First-principles data

| Formula | Space group | Case | Method | Remark | Result | expt. |
|---|---|---|---|---|---|---|
| ZrNbN2 | No. 156 | - | LDA (VWN) | - | density of electronic states g(E) within roughly 0.4 eV on either side of the Fermi level 0.411 states/eV per atom | - |
| TaB2 | P63/mmc | - | r2SCAN+rVV10 | doubtful | density of electronic states g(E) within roughly 0.4 eV on either side of the Fermi level 0.086 states/eV per atom | - |
| Hf2TaNbN4 | No. 156 | P3m1 order with 10% unlike pairs | r²SCAN | - | density of electronic states g(E) within roughly 0.4 eV on either side of the Fermi level 0.286 states/eV per atom; relative energy taking the P3m1 atomic ordering with 20% unlike-species pairs as zero 11.02 meV atom⁻¹ | - |
| HfCo4Al8 | No. 139 | +4.5% biaxial strain in the (110) plane | PBEsol | - | density of electronic states g(E) within roughly 0.4 eV on either side of the Fermi level 0.631 states/eV per atom; elastic strain energy 46.37 meV atom⁻¹; mean in-plane stress σ∥ (positive = tensile) 11.44 GPa | - |
| LiVS2 | No. 12 | - | PBEsol | - | density of electronic states g(E) within roughly 0.4 eV on either side of the Fermi level 0.611 states/eV per atom; max. atomic spin moment ms 1.225 μ_B | - |
| Pb2Si4C3Ge3 | No. 156 | at 1.5 GPa | rev-vdW-DF2 | - | density of electronic states g(E) within roughly 0.4 eV on either side of the Fermi level 0.221 states/eV per atom | - |
| MnFeNiO4 | No. 74 | +1.6% uniaxial strain along [100] | PBEsol | - | density of electronic states g(E) within roughly 0.4 eV on either side of the Fermi level 0.338 states/eV per atom; spin polarization near the Fermi level 73.64 %; max. atomic spin moment ms 3.155 μ_B; elastic strain energy 1.118 meV atom⁻¹; tension-positive uniaxial stress 2.541 GPa | - |
| Si6C5Ge | Cm | -0.8% uniaxial strain along [001] | LDA | - | density of electronic states g(E) within roughly 0.4 eV on either side of the Fermi level 0.081 states/eV per atom | - |
| TiCo6Ge6 | No. 191 | - | PBE | - | density of electronic states g(E) within roughly 0.4 eV on either side of the Fermi level 0.745 states/eV per atom | - |
| NbW2MoS8 | No. 156 | at 4 GPa | rVV10 | doubtful | density of electronic states g(E) within roughly 0.4 eV on either side of the Fermi level 0.187 states/eV per atom | - |
| GaAl2As3 | P-3m1 | - | r²SCAN | - | density of electronic states g(E) within roughly 0.4 eV on either side of the Fermi level 0.368 states/eV per atom | - |
| Ta2C | No. 227 | - | PBEsol | doubtful: the average over energy may be far from the value at the Fermi level itself, and can even change the other way | density of electronic states g(E) within roughly 0.4 eV on either side of the Fermi level 0.672 states/eV per atom | - |
| 9R Li | No. 166 | - | r²SCAN | - | density of electronic states g(E) within roughly 0.4 eV on either side of the Fermi level 0.431 states/eV per atom | - |
| Al3Te4 | No. 227 | - | PBE+D3 | - | density of electronic states g(E) within roughly 0.4 eV on either side of the Fermi level 0.273 states/eV per atom | - |
| ferberite (FeWO4) | P2/c | - | r²SCAN | - | density of electronic states g(E) within roughly 0.4 eV on either side of the Fermi level 0.408 states/eV per atom; spin polarization near the Fermi level -99.41 %; max. atomic spin moment ms 3.716 μ_B | ordered moment = 4.75 μB (for Fe, 30 K, neutron powder diffraction) |
| TaNbW2S4Se4 | No. 187 | +0.8% biaxial strain in the (0001) plane | optB88-vdW | - | density of electronic states g(E) within roughly 0.4 eV on either side of the Fermi level 0.414 states/eV per atom | - |
| WTi2VS8 | No. 35 | +3.6% biaxial strain in the (001) plane, other dimensions held | r²SCAN | - | density of electronic states g(E) within roughly 0.4 eV on either side of the Fermi level 0.613 states/eV per atom; elastic strain energy 31.77 meV atom⁻¹; mean in-plane stress σ∥ (positive = tensile) 6.837 GPa | - |
| Mo5Si3 | No. 193 | - | PBE | - | density of electronic states g(E) within roughly 0.4 eV on either side of the Fermi level 0.831 states/eV per atom | - |
| VSnS4 | No. 10 | - | LDA | not the ground state | density of electronic states g(E) within roughly 0.4 eV on either side of the Fermi level 0.538 states/eV per atom; max. atomic spin moment ms 0.909 μ_B | - |
| TaSiC2 | No. 156 | - | PBE | - | density of electronic states g(E) within roughly 0.4 eV on either side of the Fermi level 0.316 states/eV per atom | - |
| B2NP | No. 156 | - | GFN1-xTB (tight binding) | doubtful: it relaxed to a cell whose proportions differ from the given one's by over 8% | density of electronic states g(E) within roughly 0.4 eV on either side of the Fermi level 0.236 states/eV per atom | - |
| CrMoN2 | Pmma | - | PBE | doubtful: the cells may differ in a second way, such as a distortion that only some of them made, so their differences needn't come from the stated change | density of electronic states g(E) within roughly 0.4 eV on either side of the Fermi level 0.609 states/eV per atom | - |
| MnMo3 | R-3m | - | PBE | - | density of electronic states g(E) within roughly 0.4 eV on either side of the Fermi level 1.063 states/eV per atom; max. atomic spin moment ms 1.503 μ_B | - |
| HfMoTe4 | Pm | on the lattice of WMoTe4 | LDA | - | density of electronic states g(E) within roughly 0.4 eV on either side of the Fermi level 0.405 states/eV per atom | - |
| Mo6PbSe4S4 | No. 2 | - | PBE | doubtful: the average over energy may be far from the value at the Fermi level itself, and can even change the other way | density of electronic states g(E) within roughly 0.4 eV on either side of the Fermi level 0.464 states/eV per atom | - |
| LiFe2ZnAs2 | Pmma | - | PBEsol | - | density of electronic states g(E) within roughly 0.4 eV on either side of the Fermi level 0.593 states/eV per atom | - |
| CPb3 | No. 6 | -3.6% uniaxial strain along [100], other dimensions held | PBE | - | density of electronic states g(E) within roughly 0.4 eV on either side of the Fermi level 0.363 states/eV per atom | - |
| TiAl5 | No. 164 | - | r²SCAN | - | density of electronic states g(E) within roughly 0.4 eV on either side of the Fermi level 0.486 states/eV per atom | - |
| ReMoO6 | No. 123 | - | r2SCAN+rVV10 | doubtful | density of electronic states g(E) within roughly 0.4 eV on either side of the Fermi level 0.148 states/eV per atom | - |
| Ni3N4 | Fd-3m | - | PBEsol | - | density of electronic states g(E) within roughly 0.4 eV on either side of the Fermi level 0.554 states/eV per atom; G_VRH 75.92 GPa; Hill-averaged Young's modulus 208.3 GPa; C11 344.4 GPa; C12 233.8 GPa; C44 93.88 GPa | - |
| PtMo3Te8 | No. 25 | -0.75% biaxial strain in the (010) plane | rVV10 | - | density of electronic states g(E) within roughly 0.4 eV on either side of the Fermi level 0.382 states/eV per atom; elastic strain energy 1.032 meV atom⁻¹; mean in-plane stress σ∥ (positive = tensile) -0.812 GPa | - |
| W3SnS8 | No. 44 | - | optB86b-vdW | - | density of electronic states g(E) within roughly 0.4 eV on either side of the Fermi level 0.198 states/eV per atom | - |